| formula | space group | case | theory | calculated E_gap [eV] | measured |
|---|---|---|---|---|---|
| Ga₃AlN₄ (gallium aluminum nitride) | P3m1, #156 | - | DFT-PBEsol | 2.3 | Al0.25Ga0.75N (alloy, amorphous): optical gap 4.1 eV (film, from transmission cutoff near 300 nm, UV-visible transmission) |
| rhombohedral LaAlO₃ | R-3c, #167 | - | PBE+D3(BJ) | 3.9 | band gap 5.6 eV (single crystal, optical measurement) |
| Ni₇Si₄ (nickel silicide) | P-6m2, #187 | -0.5% biaxial strain in the (0001) plane | WC | 0.0 | - |
| SnPt₂Se₆ (tin platinum selenide) | P-3m1, #164 | - | DFT-r2SCAN | 0.0 | - |